First-principles data

Formula; Symmetry; Method; Volume [Å³/atom]; expt.
Ag2HfS3; C2/c; DFT (r2SCAN); 19.9; Ag2HfS3 (Cmce): volume = 20.21 Å³/atom (diffraction)
Ca2Be4Ge3B6; P4/mmm; DFT (PBE); 12.8; -
NaAuCl2; C2/m; r2SCAN+rVV10; 25.0; -
TlInS2; R-3m; DFT (r2SCAN); 24.2; TlInS2 (P63/mmc): volume = 23.63 Å³/atom (diffraction)